Simulation summary

infinite-layer CaCuO$_2$
functional: PET-OMat-S (machine-learned potential)
bulk modulus B: 125 GPa
observed: bulk modulus 96 GPa

Ge2ZrTiO8 [P2]
functional: r2SCAN
m$_e$*: 1.79 m_e

HfZrO$_4$ [P-4m2], uniaxially strained by -0.8% along [110]
functional: HSE06@PBE
computed band gap: 6.30 eV

Ge$_3$Si$_3$N$_8$ [P-6], uniaxially strained by +2% along [0001]
functional: LAK
computed min. direct gap: 3.702 eV

Gd$_3$PtGe$_2$ [Pnma]
functional: PBE+U
V/N: 24.4 Å³ per atom

MgSnN$_2$ [P3m1]
functional: PET-OMat-S (machine-learned potential)
G$_H$: 59.41 GPa
VRH-averaged elastic modulus E: 151.3 GPa
C$_{11}$: 208.0 GPa
C$_{12}$: 81.33 GPa
C$_{13}$: 58.09 GPa
C$_{33}$: 193.7 GPa

MgCdZnO$_3$ [P3m1], under biaxial strain of +1% in the (11-20) plane
functional: SevenNet-0 (machine-learned potential)
V/N: 11.3 Å³ per atom

Ga$_5$P$_2$As$_2$Sb [R3m], under biaxial strain of +3% in the (0001) plane
functional: PBE
lattice parameter a: 4.184 Å
lattice parameter c: 49.25 Å
density ρ: 4.552 g/cc
average distance from each atom to its closest neighbor: 2.464 Å
d$_{min}$(As–first shell): 2.489 Å
maximum first-shell As–neighbour separation r$_{max}$: 2.540 Å

Pb$_2$SeTe [Pmn2$_1$]
functional: rev-vdW-DF2
remark: doubtful
harmonic average of the effective mass of holes over crystal directions: 0.144 m_e

BaBi$_2$Pb [P4/mmm]
functional: PBEsol
lowest q = 0 optical phonon frequency ν$_{opt}$ (minus sign if imaginary): 14.31 1/cm

Mg$_2$Zn$_2$STe$_3$ [Pm], biaxially strained by +1.6% in the (001) plane, cell otherwise fixed
functional: PBEsol
m$_e$*: 0.11 m_e

Ti₄BNS₂ [P3̄m1]
functional: PET-OMat-S (machine-learned potential)
E$_{form}$: -1.34 eV/atom

HgZnSe$_2$ [P2]
functional: MACE-MPA-0 (machine-learned potential)
lowest q = 0 optical phonon frequency ν$_{opt}$ (minus sign if imaginary): 15.67 1/cm

CdMnTe$_2$ [Cm], uniaxially strained by +1.5% along [100]
functional: HSE06
computed band gap: 2.22 eV
observed: unstrained CdMnTe2 (alloy, F-43m): band gap 2.2 eV (293 K, optical absorption edge)

Si [Pm-3m], at 10 GPa
functional: PBEsol
V/N: 14.7 Å³ per atom
observed: Si (Fd-3m) at ambient pressure: volume 20.02 Å³/atom (diffraction)

greenockite (CdS), under biaxial strain of +0.75% in the (0001) plane
functional: PBE
lowest q = 0 optical phonon frequency ν$_{opt}$ (minus sign if imaginary): 43.74 1/cm

Ag$_2$CuAl$_9$ [P4/mmm], under biaxial strain of +0.8% in the (001) plane
functional: PET-OMat-S (machine-learned potential)
V/N: 16.4 Å³ per atom

CsKMgSe$_2$ [P-4m2], at 3 GPa
functional: r2SCAN
computed min. direct gap: 2.494 eV

HfTi$_5$N$_6$ [C2/m], under biaxial strain of -0.8% in the (010) plane
functional: PET-MAD-S 1.6 (machine-learned potential)
V/N: 9.8 Å³ per atom

PbSiBi$_2$ [R3m]
functional: LDA
density of states N(E) averaged over approximately E$_F$ ± 0.2 eV: 0.421 states/eV per atom

Ge$_4$SSe$_2$Te [Pm]
functional: optB88-vdW
remark: doubtful
m$_e$*: 0.24 m_e

Rb$_2$NaMnF$_6$ [I4/mmm]
functional: PBE+U
E$_{form}$: -3.00 eV/atom

calcite-type VBO$_3$ [R-3c]
functional: PBEsol
density of states N(E) averaged over approximately E$_F$ ± 0.2 eV: 0.413 states/eV per atom
degree of spin polarisation around E$_F$: 100 %
highest spin magnetic moment among all atomic sites: 1.558 Bohr magnetons

InS, sheet, -0.8% uniaxial strain in its plane, at right angles to a shortest lattice vector
functional: PBE+D2
ionisation energy: 6.38 eV

Ge3Si [R3m], -1.2% biaxial strain in the (11-20) plane
functional: PBEsol
remark: without LO-TO splitting
ω$_{max}$(Γ): 405 1/cm

γ-Si$_3$N$_4$ [Fd-3m], under biaxial strain of -1.6% in the (001) plane
functional: PET-OMat-S (machine-learned potential)
elastic strain energy: 8.119 meV atom⁻¹
average of the two in-plane principal stresses (tension taken as positive): -9.900 GPa

Mg$_2$SnZn$_2$O$_5$ [R3m]
functional: PBE
E$_{form}$: -1.77 eV/atom

TiNiSi2 [P4/mmm], +3% biaxial strain in the (001) plane
functional: PBE
density of states N(E) averaged over approximately E$_F$ ± 0.2 eV: 0.478 states/eV per atom
elastic strain energy: 17.15 meV atom⁻¹
average of the two in-plane principal stresses (tension taken as positive): 6.869 GPa

NaBO$_2$ [P2$_1$/c]
functional: SevenNet-0 (machine-learned potential)
G$_H$: 19.14 GPa
VRH-averaged elastic modulus E: 49.95 GPa
ν (Hill average): 0.305
longitudinal sound speed in the polycrystalline material: 5.817 km s⁻¹
polycrystalline shear wave velocity: 3.082 km s⁻¹
Θ$_D$ (elastic): 430.1 K

Nd2CuO4-type La$_2$PdO$_4$, at 2 GPa
functional: LDA+U
remark: doubtful
density of states N(E) averaged over approximately E$_F$ ± 0.2 eV: 0.375 states/eV per atom

TlGaBi2 [P4/mmm], +1% biaxial strain in the (001) plane
functional: PBEsol
perpendicular strain ε$_⊥$ along the (001) normal: -1.373 %

PHF$_2$ [P2$_1$2$_1$2$_1$], at 3 GPa
functional: r²SCAN+D3(BJ)
computed band gap: 2.84 eV